[r2SCAN meta-GGA] La₃N₆V₂ (#139), no spin: G = 87.6 GPa, E-modulus = 223 GPa
[DFT (PBE)] Al₄C₄Ti (#164): G = 111 GPa, E-modulus = 275 GPa
[r2SCAN meta-GGA] CoGe₂Ni (#11): G = 84 GPa, E-modulus = 214 GPa
[DFT (PBE)] B20 AuBe: G = 44.6 GPa, E-modulus = 122 GPa
[r2SCAN meta-GGA] H₂NaP (#82): G = 2 GPa, E-modulus = 6 GPa
[r2SCAN meta-GGA] BCoTi (#189): G = 178.6 GPa, E-modulus = 433 GPa
[r2SCAN meta-GGA] CoGeW (#62): G = 86 GPa, E-modulus = 230 GPa
[r2SCAN meta-GGA] C₃Re₄W₂ (#60): G = 130 GPa, E-modulus = 348 GPa
[r2SCAN meta-GGA] Cu₂GaInTe₄ (#82): G = 25 GPa, E-modulus = 64 GPa
[r2SCAN meta-GGA] CdGdPd (#189): G = 26 GPa, E-modulus = 70 GPa
[r2SCAN+rVV10] LuS₄Sn₂Tl (#65): G = 32 GPa, E-modulus = 81.3 GPa
[DFT (PBE)] tetragonal EuO₃Ti: G = 83.2 GPa, E-modulus = 216 GPa [expt.: EuO3Ti (Pm-3m): Young's modulus 280 GPa (from the resonant ultrasound elastic moduli of Li et al.)]
[r2SCAN+rVV10] CaTa2O5Cl2 (I4/mmm): G = 42 GPa, E-modulus = 102 GPa
[r2SCAN+rVV10] Cs₂Se₄W (#62): G = 9 GPa, E-modulus = 22 GPa
[r2SCAN meta-GGA] CsNO₃ (#59): G = 10 GPa, E-modulus = 26 GPa
[r2SCAN meta-GGA] Ag₂SbSe₄Sn (#166): G = 24 GPa, E-modulus = 63 GPa
[r2SCAN+rVV10] CuRhTe (#129): G = 20 GPa, E-modulus = 57 GPa
[r2SCAN meta-GGA] LiPt₂ (#194): G = 26 GPa, E-modulus = 72 GPa
[r2SCAN meta-GGA] AlNiSc (#74): G = 73 GPa, E-modulus = 183 GPa
[r2SCAN meta-GGA] B₂FO₃Rb (#150): G = 28 GPa, E-modulus = 70 GPa
[r2SCAN meta-GGA] YbNiIn2 (Cmcm): G = 34 GPa, E-modulus = 89 GPa
[r2SCAN+rVV10] As₄Ba₃Br₂O₁₂ (#147): G = 26 GPa, E-modulus = 66 GPa
[r2SCAN meta-GGA] CsSnI3 (Pnma): G = 7 GPa, E-modulus = 19 GPa
[DFT (PBE)] La₃N₆Nb₂ (#139): G = 78 GPa, E-modulus = 200 GPa
[r2SCAN meta-GGA] HfNiSi (#62): G = 114.9 GPa, E-modulus = 285 GPa
[r2SCAN meta-GGA] Au2TiAl (Fm-3m): G = 26 GPa, E-modulus = 73 GPa
[r2SCAN meta-GGA] AcO₄Pa (#15), no spin: G = 47.7 GPa, E-modulus = 119 GPa
[r2SCAN meta-GGA] Al₂NiY (#63): G = 64.2 GPa, E-modulus = 158 GPa
[r2SCAN+U] Mn5H2F8 (Pbcn): G = 25 GPa, E-modulus = 68 GPa
[r2SCAN meta-GGA] cubic perovskite BaO₃Si: G = 138 GPa, E-modulus = 338 GPa
[r2SCAN+rVV10] AsO₂Rb (#57): G = 15 GPa, E-modulus = 37 GPa
[r2SCAN meta-GGA] GeNa₂O₄Pd (#129), no spin: G = 39 GPa, E-modulus = 102 GPa